Computed values

Task: estimate the revPBE+D3 result for enargite-type copper(I) tetrathiophosphate.
Answer: enthalpy of formation -0.26 eV/atom

Q: What does HSEsol give for orthorhombic bixbyite manganic oxide?
A: The enthalpy of formation is -2.00 eV/atom.
Experimentally, it has a formation enthalpy of -1.99 eV/atom (orthorhombic).

Task: estimate the revPBE+D3 result for hexagonal cupric selenide.
Answer: enthalpy of formation 0.01 eV/atom
Experiment gives it a formation enthalpy of -39.5 kJ/mol, or -0.205 eV/atom (α, 298.15 K, direct synthesis calorimetry).

Q: What does DFT-r2SCAN give for Heusler Ni2HfAl?
A: The enthalpy of formation is -0.65 eV/atom.
Experiment gives it a formation enthalpy of -232.8 kJ/mol (high-temperature direct synthesis calorimetry).

Task: estimate the DFT-PBEsol result for BaLa2In2Se7 (Pbam).
Answer: enthalpy of formation -1.46 eV/atom

Q: What does rVV10 give for O6 Rb1 Te2 Y1 (Pnma)?
A: The enthalpy of formation is -2.03 eV/atom.

Q: What does DFT-HSE06 give for Zn2GeO4 (R-3)?
A: The enthalpy of formation is -1.67 eV/atom.

Task: estimate the optB88-vdW result for Cu1 Ge1 La3 Se7 (P63).
Answer: enthalpy of formation -1.47 eV/atom